Calculated properties

Crystal; Symmetry; Case; Functional; Remark; Result; lab value
Bi3SbTe6; Cm; sheet, 2 layers; HSE06@PBE; -; valence band maximum below the vacuum level 5.02 eV; -
CSi4; C2/m; -; MACE-MPA-0 (machine-learned potential); -; volume per atom 15.9 Å³/atom; -
TaW3Si8; Fmmm; As substituting for Si (next to 5 Si and 5 W), 1 in 16; DFT (r2SCAN); -; density of states N(E) averaged over approximately EF ± 0.4 eV 0.186 states/eV per atom; -
ZnMgO2; No. 65; -; DFT (PBEsol); -; "a 7.741 Å; b lattice parameter 7.802 Å; unit-cell edge length c 3.274 Å"; -
BN; No. 187; 2D form, 2-layer stack; non-SCC DFTB+LJ (tight binding); -; calculated minimum direct band gap 3.938 eV; BN (hexagonal (h-BN), P63/mmc): smallest direct gap = 6.4 eV (film, 300 K, photocurrent spectroscopy)
(11-20)-oriented β-BiKS2 surface; -; 8.2 Å thick film; LAK; -; valence band maximum below the vacuum level 4.59 eV; -
permingeatite (Cu3SbSe4); -; (100) surface, 14.3 Å thick film; DFT (PBE); -; "mean nearest-neighbour (NN) spacing 2.416 Å; z_max − z_min of the slab's atomic positions 14.07 Å; smallest interatomic separation 2.330 Å"; -
Ge5Si; No. 8; Sb at the Ge position (Sb_Ge) (next to 2 Ge and 2 Si), biaxial ε∥ = +1% on (001), doping level 1/25; DFT (PBEsol); doubtful; ΔE_sub 0.82 eV; -
(11-20)-oriented Ga2NAs surface; No. 156; 3.6 Å thick film; DFT (PBEsol); -; "mean nearest-neighbour (NN) spacing 1.982 Å; z_max − z_min of the slab's atomic positions 2.901 Å; smallest interatomic separation 1.842 Å"; -
K2Ge2CS; P3m1; (11-20) surface, 7.0 Å film; PBEsol+D3(BJ); doubtful: it includes the strain energy of another functional's geometry; specific surface energy 0.18 J m⁻²; -
(110)-oriented Ge2Sb2Te5 surface; No. 2; 10.1 Å thick film; DFT (PBE); -; conduction band minimum below the vacuum level 4.38 eV; -
A15 Nb3Pb; Pm-3n; Ga substituting for Pb, 1 in 8; DFT (PBEsol); -; ΔE_sub -1.04 eV; -
Al3Cu2; -; (010)-oriented film, t_film ≈ 9 Å, surface ∥ parent {331}_cubic, outermost Al → Mg; RPBE; -; density of states N(E) averaged over approximately EF ± 0.2 eV 0.411 states/eV per atom; -
InGa3PSb3; Cm; -; DFT (PBEsol); -; "average distance from In to its 4 nearest neighbors 2.701 Å; average distance from Ga to its 4 nearest neighbors 2.602 Å"; -
MoRu3; P63/mmc; (0001) surface, 6.5 Å film; DFT (PBE); doubtful: it includes the strain energy of another functional's geometry; specific surface energy 2.47 J m⁻²; -
Cd3SSeTe; No. 156; neutral Ar in an interstitial position (Ar_i), simulation box of 24 atoms; mBJ; -; "calculated maximum gap around the Fermi energy 1.201 eV; calculated occupied-unoccupied gap 1.201 eV"; -
Hf4C3N; No. 221; O at the C position (O_C), substitution level 1/12; DFT-LDA; doubtful; ΔE_sub -4.40 eV; -
Ti6CN5; No. 12; O at the N position (O_N) (site 3 of 3), x_O = 20%; DFT (r2SCAN); -; "a 15.61 Å; b lattice parameter 3.001 Å; unit-cell edge length c 5.232 Å; mean dopant-site bond length (CN = 6) 2.192 Å; change in cell volume per atom 0.537 %"; -
SnGeSb4Te8; No. 10; -; SCAN; doubtful: it includes the strain energy of another functional's geometry; GeSb2Te4–SnSb2Te4 mixing energy (R-3m endmembers as reference) -1.752 meV per atom; -
(11-20)-oriented 2H-AlP surface; -; 7.7 Å thick film; DFT-LDA; -; conduction band minimum below the vacuum level 4.21 eV; -
PdPtTe2Se2; P3m1; neutral Te vacancy (next to 3 Pd), 24-atom cell, from the pure elements; DFT (PBEsol); -; formation enthalpy 1.44 eV; -
ZrHf3C4; No. 47; neutral C vacancy (V_C) (site 1 of 3), 32-atom simulation cell, with respect to the elemental phases; PET-OMAD-S (machine-learned potential); -; formation enthalpy 1.43 eV; -
AlGa3As4; No. 8; -; DFT (PBE); -; volume per atom 23.9 Å³/atom; -
GeYSbTe4; -; neutral Sb-on-Y antisite (Sb_Y) in a sheet, simulation box of 28 atoms; DFT-LDA; doubtful; E_vac − EF 4.29 eV; -
ZrSnTe4; P-3m1; Al substituting for Sn, 1 in 4; r²SCAN+D3(BJ); -; density of states N(E) averaged over approximately EF ± 0.4 eV 0.336 states/eV per atom; -
ZnMgLi4SiGeO8; No. 6; -; SevenNet-0 (machine-learned potential); -; incompressibility 83 GPa; -
CsICl2; No. 166; neutral Cl vacancy (V_Cl), 32-atom simulation cell, with respect to the elemental phases; SevenNet-0 (machine-learned potential); doubtful: it relaxed to a cell whose proportions differ from the given one's by over 8%; formation enthalpy 1.32 eV; -
Sb2Te3; No. 166; -; DFT-LDA; -; volume per atom 31.4 Å³/atom; volume = 31.97 Å³/atom (302 K, diffraction)
MgGeO3; No. 12; neutral O vacancy (V_O) (site 3 of 3), 30-atom simulation cell, with respect to the elemental phases; MACE-MPA-0 (machine-learned potential); -; formation enthalpy 3.77 eV; -
ZnS; -; (110)-oriented film, around 10 angstroms thick, outermost sulfur swapped out for oxygen; HSE06+D3(BJ); -; calculated energy band gap 2.50 eV; -
(10-10)-oriented w-AlN surface; -; 8.1 Å thick film; PBE+D4; -; valence band maximum below the vacuum level 5.59 eV; AlN (P63mc): ionisation energy = 9.5 eV (air-exposed epitaxial film, unchanged after sputter and anneal, synchrotron ARUPS)
(001)-oriented MoW surface; No. 74; 13.3 Å thick film; DFT (PBEsol); -; specific surface energy 3.34 J m⁻²; -